hexagonal delafossite YCuO2
functional: r2SCAN meta-GGA
volume: 15 Å³/atom

orthorhombic Zr3Cu4Ge4 (Immm)
functional: r2SCAN meta-GGA
volume: 16 Å³/atom

trigonal La3ZnGa2 (P-3m1)
functional: r2SCAN meta-GGA
volume: 27 Å³/atom

rhombohedral In6Sn (R-3)
functional: r2SCAN meta-GGA
volume: 27 Å³/atom

trigonal Mg2CdS3 (P-3m1)
functional: r2SCANh
volume: 18 Å³/atom

In2Ti2O7 (Fd-3m)
functional: r2SCAN+U
volume: 11 Å³/atom

tetragonal W2AlSi3 (P4mm)
functional: DFT (PBEsol)
volume: 14 Å³/atom

rhombohedral Sr4MgIn3 (R-3m)
functional: r2SCAN meta-GGA
volume: 34 Å³/atom

hexagonal ScPdSn (P-62m)
functional: r2SCAN meta-GGA
volume: 19 Å³/atom

tetragonal AgSb2As (P4mm)
functional: r2SCAN+rVV10
volume: 24 Å³/atom

orthorhombic Ba2EuCu3O7
functional: r2SCAN meta-GGA
volume: 13 Å³/atom

monoclinic YZr5N4 (C2/m)
functional: r2SCAN meta-GGA
volume: 15 Å³/atom

tetragonal MgHg4Te5 (I-4m2)
functional: r2SCAN meta-GGA
volume: 35 Å³/atom

LiPtPb4 (I4/mcm)
functional: r2SCAN meta-GGA
volume: 25 Å³/atom

monoclinic BaHg2Sn2 (C2/m)
functional: r2SCAN meta-GGA
volume: 30 Å³/atom

TlY2CuSe4 (Cmcm)
functional: HSE06 hybrid DFT
volume: 26 Å³/atom

hexagonal BaCuSb (P63/mmc)
functional: r2SCAN meta-GGA
volume: 29 Å³/atom

CaBeGe2As4 (I-4)
functional: B3LYP
volume: 25 Å³/atom

tetragonal Ti2Bi (I4/mmm), no spin
functional: r2SCAN meta-GGA
volume: 20 Å³/atom

orthorhombic Ba2PdSn6 (Amm2)
functional: r2SCAN meta-GGA
volume: 31 Å³/atom

monoclinic Ba4GaO (P21/m)
functional: rev-vdW-DF2
volume: 39 Å³/atom

rhombohedral Ba3Cr2S6 (R-3c)
functional: r2SCAN meta-GGA
volume: 24 Å³/atom

cubic Pr12Ni6Zn (Im-3)
functional: r2SCAN meta-GGA
volume: 27 Å³/atom

chalcopyrite CdGeP2 (I-42d)
functional: r2SCAN meta-GGA
volume: 22 Å³/atom
experiment: volume = 22.15 Å³/atom (diffraction)